First-principles data

According to the RPA on formation and cohesion (on r2SCAN's orbitals), marcasite-type iron diselenide has a formation energy by the RPA of -0.42 eV per atom and a cohesive energy by the RPA of 3.41 eV per atom. In experiments on it, the formation enthalpy is -108.7 kJ/mol (298 K).

At the PBEsol+DMFT at 600 K with a fixed double counting, paramagnetic level, cubic GaV4S8 (F-43m) (double counting: fixed, bands: pbesol, kelvin: 600) shows a paramagnet's gap by DMFT of 0.0 eV, a mass enhancement by DMFT of 2.10, an electronic heat capacity coefficient γ by DMFT, per formula unit of 48.5 mJ/(mol K²), a paramagnet's largest lasting local moment along one axis by DMFT of 0.82 μB and a largest instantaneous local moment along one axis by DMFT of 1.97 μB. As measured, GaV4S8 (cubic lacunar spinel, F-43m) has a band gap of 0.26 eV (single crystal, 300 K, infrared reflectivity).

At the r²SCAN level, ZnMo2O5 (P3m1) (remark: the magnetic order is undecided) shows a net magnetic moment of 0.03 μB per atom.

According to r2SCAN+rVV10, orthorhombic ZnMn2SiS5 (Pmn21) has a largest atomic moment of 4.33 μB, a magnetisation of 0.00 T and a lead of parallel spins over the best other order of -94 meV per magnetic atom.

At the HSE06, on the structure from r2SCAN level, orthorhombic SrCoN (Cmcm) shows an electronic permittivity in HSE06 of 8.00.

According to HSE, monoclinic BaSrCu2S3 (P21) has a calculated least direct gap of 1.83 eV and a density of 4.77 g/cm³.

At the r2SCAN+rVV10 level, rhombohedral MgGeBi2 (R3m) shows a formation energy of -0.01 eV per atom.

According to r²SCAN, trigonal ZnTaN2 (P3m1) has a net magnetic moment of 0.00 μB per atom.

According to r²SCAN, tetragonal Cr2V3N3 (I4/mmm) (NSP calculation) has a volume of 9.4 Å³ per atom.

At the r2SCAN+rVV10 level, Cd2Zn5Fe2S10 (Pma2) (element: Fe) shows a field gradient Vzz at Fe of -3.45 10²¹ V/m² and an asymmetry η of the gradient at Fe of 0.42.

At the r²SCAN level, orthorhombic MnO2 (manganese(IV) oxide) (Pbcn) shows a formation energy of -1.99 eV per atom. Measurements on MnO2 (pyrolusite, P42/mnm) find a formation enthalpy of -520.03 kJ/mol (298 K).

According to r2SCAN+rVV10, ZrMo2O7 (P21/c) has a formation energy of -2.60 eV per atom.

According to r²SCAN, tetragonal NaBaTaReO6(210) (P42/mmc) (remark: may be polar) has a surface energy of 1.37 J/m².

According to r²SCAN, trigonal SrBi2O6 (P-31m) has a volume of 16.1 Å³ per atom. As measured, SrBi2O6 (P-31m) has a volume of 15.77 Å³/atom (diffraction).

According to r²SCAN, orthorhombic BaCu2O4(021) (Cmmm) has an ionization potential of 5.27 eV.

At the r2SCAN+U level, orthorhombic CrOsO4 (Pnc2) shows a net magnetic moment of 0.00 μB per atom.

At the r²SCAN level, tetragonal RbNdTa2O6 (P4/mmm) shows a volume of 16.6 Å³ per atom.

At the r²SCAN level, ScFe3Co2 (P6/mmm) shows a largest atomic moment of 2.80 μB, a magnetisation of 1.52 T, a size of the spin polarisation at Fermi level of 46 % and a lead of parallel spins over the best other order of 131 meV per magnetic atom.

According to r²SCAN, K12Ga5Ge7H41 (Pm) has a density of 2.21 g/cm³ and an energy above competing phases of 2 meV/atom.

At the HSE level, monoclinic Ge2SeS (P21/m) shows a calculated band gap of 0.86 eV. Measurements on Ge2SeS (alloy, Pnma) find a band gap of 1.28 eV (optical absorption).

According to r2SCAN+U, orthorhombic NiTiSiO5 (Pnnm) has a net magnetic moment of 0.00 μB per atom.

At the r²SCAN level, Sc3N (P63/mmc) shows a volume of 18.2 Å³ per atom.

According to r2SCAN+rVV10, the (001) surface of CrO2 (Pmmn) has a surface energy of 0.24 J/m².

At the r²SCAN level, triclinic Sr2ZnI6 (P-1) shows a density of 4.29 g/cm³, an energy above competing phases of 50 meV/atom and a cohesive energy of 2.89 eV/atom.